tetragonal Pb2HfTiO6 in P4mm by MACE-MPA-0 (machine-learned potential) -> cell volume per atom 14.0 Å³/atom
orthorhombic PbZrO3 in Amm2, +2.25% shear, axes [001] and [010] by DFT-PBE -> strain energy 0.625 meV atom⁻¹, σ_shear 0.592 GPa
tetragonal VWO5 in I4mm by DFT-PBEsol -> calculated VBM–CBM gap 0.00 eV
Al2PSb in P3m1, -1% uniaxial strain along [11-20] by DFT-r2SCAN (remark: without LO-TO splitting) -> highest-frequency Γ mode without LO–TO splitting 417 cm^-1
cubic AlSb in F-43m, (001) in-plane biaxial strain of +3%, no out-of-plane cell relaxation by DFT (LDA) -> minimum optical phonon frequency ω_min at the Γ point (imaginary modes negative) 294.2 cm^-1
tetragonal TaWC2 in P4/mmm by PW91 -> DOS near E_F (about ±0.2 eV) 0.411 states/eV per atom, ⟨v_F⟩ 8.103 10⁵ m/s
hexagonal Fe6GaSn in P-6m2, NSP calculation by DFT-PBE -> calculated VBM–CBM gap 0.00 eV
monoclinic Ga6AlAs6Sb in Cm, P = 1 GPa by HSE06@PBE -> calculated VBM–CBM gap 1.11 eV
Pd2Si in P-62m, at 5 GPa by DFT-r2SCAN -> DOS near E_F (about ±0.2 eV) 0.213 states/eV per atom
ScSr2VO6 in P4/mmm, at 4 GPa by DFT-PBEsol -> cell volume per atom 11.9 Å³/atom
orthorhombic WMoSe4 in Pmmn, (010) in-plane biaxial strain of +1%, no out-of-plane cell relaxation by GFN1-xTB (tight binding) -> reciprocal of the direction-averaged inverse hole effective mass 1.056 m_e, strain energy 2.166 meV atom⁻¹, avg. in-plane stress (+ = tension) 1.749 GPa
Li2AgSb in Cmcm by DFT-PBE -> cell volume per atom 20.7 Å³/atom [observed: Li2AgSb (F-43m): volume = 17.83 Å³/atom (diffraction)]